Calculated properties

GaInCdS4 (space group P222, #16) by r2SCAN+rVV10 (remark: doubtful: it includes the strain energy of another functional's geometry) -> enthalpy of formation -0.8 eV atom⁻¹
Hf3Sc (space group P6_3/mmc, #194), -1.6% strain applied along the [0001] axis by PET-OMAD-S (machine-learned potential) -> volume per atom 22 A^3/atom
ZrTiO4 (space group Pmn21), -2% biaxial strain in the (001) plane by DFT (PBE) -> theoretical bandgap 3.5 eV [experimental value: unstrained ZrTiO4 (alloy, Pbcn): band gap 3.65 eV (diffuse reflectance at room temperature)]
AlCNi3 (space group Pm-3m), -2.25% biaxial strain in the (001) plane, other dimensions held by DFT (LDA) -> near-Fermi-level density of states (DOS, window half-width ≈ 0.2 eV) 0.369 states/eV per atom, energy relative to the unstrained structure 20.33 meV atom⁻¹, average in-plane stress (tensile positive) -15.39 GPa
RuTiPb2O6 (space group I4/m, #87) by DFT (PBE) -> enthalpy of formation -1.6 eV atom⁻¹
Cu3Au-type Pt3Cd, in the MnPt3 lattice by DFT (PBE) -> average nearest-neighbor distance 2.776 angstrom, mean distance between the cadmium site and the 12 closest atoms 2.776 angstrom
BiSbS3 (space group C2) by PBE+D3(BJ) (remark: doubtful: it relaxed to a cell whose proportions differ from the given one's by over 8%) -> harmonic mean of the directional hole effective masses 0.616 m0
ordered In0.5Ga0.5N (space group Cm, #8), +1.5% strain applied along the [001] axis by DFT (PBEsol) -> theoretical smallest direct gap 0.500 eV [experimental value: In0.5Ga0.5N (alloy, wurtzite, P63mc): band gap 1.75 eV (film, 295 K, optical absorption)]